Calculated properties

Formula & Space group & System & Method & Result & observed \\
\hline
Zn2SSe & R3m & neutral S interstitial, 28-atom cell & GGA-PBEsol & largest shift of a host atom 0.993 Å & - \\
orthorhombic molybdenum nickel boride(0 1 0) surface & - & 9.0 Å thick layer & GGA-PBEsol & work function 5.07 eV & - \\
Hf$_{3}$Zr$_{2}$Se$_{10}$ & P$\bar{3}$m1 & substitutional P on the Se site (P$_{\mathrm{Se}}$) (site 1 of 5), on 1 of 30 sublattice sites & PBE+D3(BJ) & substitution energy 1.80 eV & - \\
ScGaN$_{2}$(11$\bar{2}$0) surface & P3m1 & 8.4 Å thick layer & GGA-PBEsol & surface energy 1.46 J/m² & - \\
AuNi3Sn4 & P2/m & - & GGA-PBEsol & formation energy -0.29 eV per atom & - \\
epsilon-gallium monotelluride & - & sheet, number of layers: 2 & HSE06@PBE & calculated smallest direct gap 1.891 eV & GaTe (P63/mmc): smallest direct gap = 1.45 eV (film, optical transmission) \\
anhydrite (CaSO4) & Cmcm & (100) surface, 7.0 Å film & SevenNet-0 (machine-learned potential) & surface energy 0.23 J/m² & - \\
indium monoarsenide(0 0 1) surface & Pa$\bar{3}$ & 11.1 Å thick layer & GGA-PBEsol & ionization potential 4.73 eV & InAs (F-43m): ionisation energy = 5.31 eV (photothreshold) \\